| crystal | symmetry | case | method | remark | result | experimental value |
|---|---|---|---|---|---|---|
| lanthanum aluminum germanide LaAlGe | - | slab model of the (110) surface, about 8 Å thick, with Zn for the outermost Al | DFT-PBEsol | - | work function 3.37 eV | - |
| Ga8As3Sb5 | Amm2 | Te substituting for Sb (site 3 of 4), 1 in 10 | DFT-HSE06 | - | theoretical widest DOS gap near the Fermi level EF 0.546 eV; theoretical occupied-unoccupied gap 0.000 eV | - |
| Cs2PoBr6 | Fm-3m, #225 | In_Po center, 1 in 4 | DFT-r2SCAN | - | highest spin moment of any atom 0.084 Bohr magnetons | - |
| Ti4NbC4 | I4/m | B substituting for C, 1 in 16 | DFT-HSE06 | - | density of states within about 0.4 eV of the Fermi energy 0.292 states/eV per atom | - |
| alpha-V2Zn3O8 | - | - | r²SCAN+rVV10 | - | formation energy per atom -2.19 eV per atom | - |
| Pt-Pd-Sn compound PtPd8Sn2 | - | slab model of the (001) surface, about 12 Å thick (on the ordered crystal's own axes), with Cu for the outermost Pd | AM05 | doubtful | density of states within about 0.2 eV of the Fermi energy 0.597 states/eV per atom | - |
| potassium strontium tantalum oxide K2SrTa2O7 | I4/mmm, #139 | S_O center (site 1 of 3), 1 in 14 | DD-RSH-CAM | - | theoretical widest DOS gap near the Fermi level EF 3.992 eV; theoretical occupied-unoccupied gap 3.992 eV | undoped K2SrTa2O7 (I4/mmm): band gap 3.8 eV (powder, diffuse reflectance) |
| GaIn5P4As2 | P-4m2, #115 | S_P center (next to 4 In), 1 in 8 | DFT-HSE06 | doubtful: it includes the strain energy of another functional's geometry | ΔE_sub 0.42 eV | - |
| Tl2InBiBr6 | R3 | Cl substituting for Br (site 2 of 2), 1 in 18 | DFT-PBEsol | - | ΔE_sub -0.21 eV | - |
| strontium thorium bromide SrThBr6 | Pmma, #51 | atomically thin sheet, 2 layers | rev-vdW-DF2 | - | E_vac − E_VBM 6.78 eV | - |
| lanthanum iron palladium oxide La2FePdO6 | R-3, #148 | - | PET-OMat-S (machine-learned potential) | not the ground state | volume 12.7 Å³ per atom | - |
| Zr4NS | - | (110) film, about 8 Å thick ({100} on the underlying tetragonal axes), with O for the outermost S | DFT-HSE06 | - | work function 3.14 eV | - |
| Au3Ag2In | P-6m2 | neutral In vacancy, 24-atom cell, from the pure elements | r²SCAN+SOC | doubtful | formation enthalpy -0.18 eV | - |
| WRh | P4/mmm | (101) surface, 6.7 Å film | DFT-PBEsol | - | work function 5.23 eV | - |
| Au-Sn compound AuSn4 | - | slab model of the (010) surface, about 12 Å thick, with Sb for the outermost Sn | DFT-HSE06 | doubtful | density of states within about 0.2 eV of the Fermi energy 0.559 states/eV per atom | - |
| strontium yttrium rhodium antimonide Sr2YRh4Sb3 | P-4m2, #115 | Sb_i^× center, 30-atom cell | DFT-PBEsol | - | density of states within about 0.4 eV of the Fermi energy 0.600 states/eV per atom | - |
| SnGe5S3Te3 | P1 | Ga substituting for Ge (site 3 of 5), 1 in 10 | DFT-PBEsol | - | cell parameter a 4.115 Å; lattice parameter b 6.906 Å; unit cell dimension c 10.71 Å; mean shortest interatomic distance from the doping site 2.630 Å; volumetric strain based on volume per atom -1.003 % | - |
| double perovskite TaAlSr2O6 | Fm-3m, #225 | Ag_Ta center, 1 in 4 | DFT-PBEsol | - | ΔE_sub 12.71 eV | - |
| Ba3IrC3N3 | P63/m | - | DFT-PBEsol | - | formation energy per atom -0.67 eV per atom | - |
| Ti-Ni-Al compound Ti2Ni2Al | P4/mbm, #127 | - | vdW-DF-cx | doubtful: it includes the strain energy of another functional's geometry | formation energy per atom -0.53 eV per atom | - |
| rubidium gold chloride Rb2AuCl | R-3m, #166 | Li_i^× center, 28-atom cell | HLE17 | - | theoretical widest DOS gap near the Fermi level EF 3.360 eV; theoretical occupied-unoccupied gap 0.000 eV | - |
| NaICl2 | R-3m, #166 | - | DFT-PBEsol | - | theoretical widest DOS gap near the Fermi level EF 1.256 eV; theoretical occupied-unoccupied gap 1.256 eV | - |
| Bi3AsS3 | P21/m | (010) surface, 8.2 Å film | HISS | - | E_vac − E_VBM 5.46 eV | - |
| barium silver gold antimonide Ba2AgAu4Sb3 | C222, #21 | Zn_Au center (site 3 of 3), 1 in 12 | PET-OMAD-S (machine-learned potential) | - | ΔE_sub 0.32 eV | - |
| TaHf3S2Se6 | P2/m, #10 | V_Hf^× center (next to 4 S and 2 Se), 36-atom cell | r²SCAN+D3(BJ) | - | mean outward displacement of first-shell atoms from the defect site 0.095 Å; maximum atomic displacement in the host lattice 0.207 Å | - |
| SnSeO5 | C2/c, #15 | - | DFT-r2SCAN | - | volume 14.4 Å³ per atom | - |
| KInS2 | Pna21 | - | DFT-HSE06 | - | theoretical band-gap energy 3.15 eV | - |
| TlF3 | Pnma | (010) surface, 3.5 Å film | DFT-HSE06 | - | surface formation energy 0.16 J/m^2 | - |
| Ta-Rh compound Ta4Rh5 | I4/mmm, #139 | (100) facet, 12.6 Å film | DFT-HSE06 | - | density of states within about 0.2 eV of the Fermi energy 0.549 states/eV per atom | - |
| NbSe2IBr | P-1, #2 | atomically thin sheet, 2 layers | MACE-MPA-0+D3(BJ) (machine-learned potential) | - | cleavage energy 0.43 J/m^2 | - |
| AgP2VS6 | P2/c, #13 | - | optB88-vdW | not the ground state | magnetization M 0.20 μB per atom | - |
| indium aluminum phosphide In4Al3P7 | R3m, #160 | O_P center (site 4 of 7), 1 in 21 | DFT-PBEsol | doubtful: the moment doesn't fit the electron count, so bands are partly filled on this k-mesh | net spin magnetic moment per cell 0.875 Bohr magnetons; highest spin moment of any atom 0.050 Bohr magnetons | - |